Simulation summary

| Formula | Space group | Theory | Remark | Result | measured |
|---|---|---|---|---|---|
| MnFe2O5 | C2/c | r²SCAN+U | - | largest atomic magnetic moment 3.85 μ_B; saturation magnetization 0.00 T; ferromagnetic stabilization energy relative to the lowest competing magnetic order -122 meV per magnetic atom | - |
| CrFeSr2AsO3 | P4/nmm | r²SCAN | - | largest atomic magnetic moment 2.87 μ_B; saturation magnetization 0.00 T; ferromagnetic stabilization energy relative to the lowest competing magnetic order -142 meV per magnetic atom | - |
| Mn2Co2BaO8 | C2/m | r²SCAN+U | - | largest atomic magnetic moment 2.66 μ_B; saturation magnetization 0.00 T; ferromagnetic stabilization energy relative to the lowest competing magnetic order -2 meV per magnetic atom | - |
| V3MnCl8 | P-3m1 | r²SCAN+U+rVV10 | - | largest atomic magnetic moment 4.47 μ_B; saturation magnetization 0.00 T; ferromagnetic stabilization energy relative to the lowest competing magnetic order -20 meV per magnetic atom | - |
| PtBi4Pb3Ba8O24 | R-3 | r²SCAN+rVV10 | the magnetic order is undecided | largest atomic magnetic moment 0.08 μ_B; saturation magnetization 0.01 T; Fermi-level spin polarization magnitude 18 % | - |
| Ni2NaO4 | P21/m | r²SCAN+U | the magnetic order is undecided | largest atomic magnetic moment 0.94 μ_B; saturation magnetization 0.15 T; ferromagnetic stabilization energy relative to the lowest competing magnetic order 0.0 meV per magnetic atom | - |
| RuLa3N4S | Pnma | r²SCAN | - | largest atomic magnetic moment 0.37 μ_B; saturation magnetization 0.00 T; ferromagnetic stabilization energy relative to the lowest competing magnetic order -6 meV per magnetic atom | - |
| GaMn3Ba2As4 | C222 | r²SCAN | - | largest atomic magnetic moment 4.00 μ_B; saturation magnetization 0.25 T; Fermi-level spin polarization magnitude 37 %; ferromagnetic stabilization energy relative to the lowest competing magnetic order -244 meV per magnetic atom | - |
| CuNi2Co | P4/mmm | r²SCAN | - | largest atomic magnetic moment 2.08 μ_B; saturation magnetization 0.87 T; Fermi-level spin polarization magnitude 61 %; ferromagnetic stabilization energy relative to the lowest competing magnetic order 54 meV per magnetic atom | - |
| Fe10MnTa9Sb10 | P-4m2 | r²SCAN | the magnetic order is undecided | largest atomic magnetic moment 3.74 μ_B; saturation magnetization 0.05 T; Fermi-level spin polarization magnitude 100 %; ferromagnetic stabilization energy relative to the lowest competing magnetic order 0.0 meV per magnetic atom | - |
| W3Ti4Hf | R-3m | r²SCAN | the magnetic order is undecided | largest atomic magnetic moment 0.27 μ_B; saturation magnetization 0.10 T; Fermi-level spin polarization magnitude 2 %; ferromagnetic stabilization energy relative to the lowest competing magnetic order 0.1 meV per magnetic atom | - |
| NiBiO3 | P21/c | r²SCAN | - | largest atomic magnetic moment 1.61 μ_B; saturation magnetization 0.00 T; ferromagnetic stabilization energy relative to the lowest competing magnetic order -29 meV per magnetic atom | NiBiO3 (P-1): ordered moment = 1.76 μB (for Ni, 5 K, neutron powder diffraction) |
| RuCo3Si4 | R3 | r²SCAN | - | largest atomic magnetic moment 0.67 μ_B; saturation magnetization 0.00 T; Fermi-level spin polarization magnitude 0.00 %; ferromagnetic stabilization energy relative to the lowest competing magnetic order -8.2 meV per magnetic atom | - |
| NiBr2O6 | P21 | r²SCAN+U | the magnetic order is undecided | largest atomic magnetic moment 1.71 μ_B; saturation magnetization 0.18 T; ferromagnetic stabilization energy relative to the lowest competing magnetic order 0.0 meV per magnetic atom | - |
| Co2BC | Amm2 | r²SCAN | - | largest atomic magnetic moment 1.32 μ_B; saturation magnetization 0.00 T; Fermi-level spin polarization magnitude 0.00 %; ferromagnetic stabilization energy relative to the lowest competing magnetic order -45 meV per magnetic atom | - |
| SrMn2OTe2 | Pmmn | r²SCAN+rVV10 | - | largest atomic magnetic moment 3.65 μ_B; saturation magnetization 0.00 T; ferromagnetic stabilization energy relative to the lowest competing magnetic order -220 meV per magnetic atom | - |